Q: What does rVV10 give for TiMoReTe6 (P3m1) (remark: doubtful)?
A: The density of electronic states g(E) within roughly 0.2 eV on either side of the Fermi level is 0.496 states/eV per atom.

Task: estimate the MS1 result for Bi4Sn3O12 (I4/mmm).
Answer: calculated VBM–CBM gap 1.7 eV

Task: estimate the DFT-r2SCAN result for Cu3IrAl8 (Pm-3m).
Answer: Poisson's ratio from the Hill-averaged bulk and shear moduli 0.297, longitudinal acoustic velocity (polycrystalline average) 5.970 km s⁻¹, transverse acoustic velocity vT in polycrystalline form 3.205 km s⁻¹ and elastic Debye temperature θD 422.2 K

Task: estimate the DFT-PBEsol result for fergusonite lutetium tantalate (C2/c) (biaxial ε∥ = -0.5%, (001) plane).
Answer: harmonic average of the effective mass of holes over crystal directions 1.777 m₀, E_strained − E_unstrained 0.607 meV per atom and mean in-plane stress σ∥ (positive = tensile) -1.362 GPa

Task: estimate the DFT-r2SCAN result for PtCoNi14 (Amm2).
Answer: magnetic moment per atom 0.8 Bohr magnetons per atom

Task: estimate the DFT-HSE06 result for Cs2MoI6 (P-3m1) (remark: doubtful).
Answer: calculated VBM–CBM gap 0.3 eV

Q: What does DFT-HSE06 give for chalcopyrite zinc silicon phosphide (I-42d) (biaxial ε∥ = -0.8%, (001) plane)?
A: The cell parameter a is 5.360 Å, the c lattice constant is 10.54 Å, the calculated density is 3.409 g/cc, the mean nearest-neighbour distance is 2.280 Å, the minimum first-shell coordination distance d_min of P is 2.250 Å and the maximum first-shell bond length around phosphorus is 2.369 Å.
In the lab, unstrained ZnSiP2 (I-42d) shows a = 5.4, c = 10.44 Å and a density of 3.39 g/cm³ (X-ray).

Task: estimate the DFT-r2SCAN result for PdSn (Pnma) (+1.6% uniaxial strain along [010]).
Answer: density of electronic states g(E) within roughly 0.2 eV on either side of the Fermi level 0.237 states/eV per atom, E_strained − E_unstrained 0.740 meV per atom and uniaxial tensile stress (negative in compression) 0.790 GPa

Q: What does DFT (LDA) give for Ag7Pb (Fm-3m)?
A: The bulk modulus B is 119 GPa.

Q: What does DFT-r2SCAN give for Co3RuAl4 (Im-3m)?
A: The atomic volume is 12 Å³ per atom.

Task: estimate the SOGGA result for BaAu2 (Imma) (on the lattice of BaHg2).
Answer: density of electronic states g(E) within roughly 0.4 eV on either side of the Fermi level 0.344 states/eV per atom

Q: What does B1WC give for SnGeSSe3 (P21/m) (biaxial ε∥ = +4.5%, (100) plane) (remark: doubtful)?
A: The calculated Eg^dir is 1.002 eV.

Task: estimate the DFT (LDA) result for YCoIr4 (Cmmm) (pressurized to 10 GPa).
Answer: density of electronic states g(E) within roughly 0.2 eV on either side of the Fermi level 1.265 states/eV per atom

Q: What does MACE-MPA-0 (machine-learned potential) give for TaRh3 (I4/mmm)?
A: The atomic volume is 15 Å³ per atom.
In experiments on TaRh3 (Pm-3m), the volume is 14.38 Å³/atom (diffraction).

Q: What does DFT-PBEsol give for PbCa2CuSi2O8 (P-3m1)?
A: The E_form is -2.4 eV atom⁻¹.

Task: estimate the DFT-HSE06 result for CoIn2 (Fddd) (ε_[001] = -1.5%, uniaxial).
Answer: density of electronic states g(E) within roughly 0.4 eV on either side of the Fermi level 0.459 states/eV per atom, E_strained − E_unstrained 2.085 meV per atom and uniaxial tensile stress (negative in compression) -2.480 GPa

Q: What does vdW-DF2 give for GaSF (P3m1) (pressurized to 1 GPa)?
A: The atomic volume is 20 Å³ per atom.

Q: What does DFT (LDA) give for KCu4S3 (P4/mmm) (biaxial ε∥ = -2%, (001) plane)?
A: The density of electronic states g(E) within roughly 0.2 eV on either side of the Fermi level is 0.441 states/eV per atom.

Q: What does GW (G0W0@r²SCAN) give for CdHg3Zn4Se8 (P3m1) (-0.8% biaxial strain in the (10-10) plane)?
A: The calculated Eg^dir is 0.536 eV.

Task: estimate the PBEsol+D3(BJ) result for Be3PbS4 (P-43m).
Answer: electron effective mass m* 0.70 m₀

Task: estimate the PET-OMat-S+D3(BJ) (machine-learned potential) result for laitakarite (Bi4Se3) (ε_[0001] = +1.2%, uniaxial).
Answer: E_strained − E_unstrained 0.355 meV per atom and uniaxial tensile stress (negative in compression) 0.319 GPa

Q: What does TASK give for Ba2PbTeO6 (C2/m) (remark: doubtful)?
A: The electron effective mass m* is 0.42 m₀.

Task: estimate the PBEsol+DMFT result for YCr2Si2 (I4/mmm) (-1% biaxial strain in the (001) plane).
Answer: max. long-lived d moment (PM state) 1.171 Bohr magnetons, maximum short-time (τ = 0) d-shell moment 2.300 Bohr magnetons and quasiparticle mass enhancement 2.262

Task: estimate the DFT-HSE06 result for TaCu3 (P63/mmc).
Answer: E_form 0.3 eV atom⁻¹

Q: What does DFT-HSE06 give for TaPd5Si (P4/mmm)?
A: The bulk modulus B is 203 GPa.

Q: What does HSE06+D3 give for C2H6Hg (P21/c) (pressurized to 0.5 GPa)?
A: The calculated VBM–CBM gap is 5.3 eV.

Q: What does DFT (LDA) give for RbAlAsH (P63mc)?
A: The harmonic average of the effective mass of holes over crystal directions is 0.375 m₀.

Q: What does OFR2 give for BaRu2SiP (I4mm)?
A: The density of electronic states g(E) within roughly 0.2 eV on either side of the Fermi level is 0.417 states/eV per atom.

Q: What does DFT (LDA) give for C6Al2Cl10N2S4 (P-1) (at 0.5 GPa)?
A: The harmonic average of the effective mass of holes over crystal directions is 2.359 m₀.

Q: What does DFT-HSE06 give for SrPt2SiGe (I4mm)?
A: The E_form is -0.9 eV atom⁻¹.

Q: What does r²SCAN+D3(BJ)-ATM give for C7H4I2Se (P21/m) (remark: doubtful)?
A: The electron effective mass m* is 2.04 m₀.

Q: What does DFT-r2SCAN give for SrBaSb (I4/mmm)?
A: The cell parameter a is 5.079 Å, the c lattice constant is 18.50 Å, the calculated density is 4.826 g/cc and the mean nearest-neighbour distance is 3.417 Å.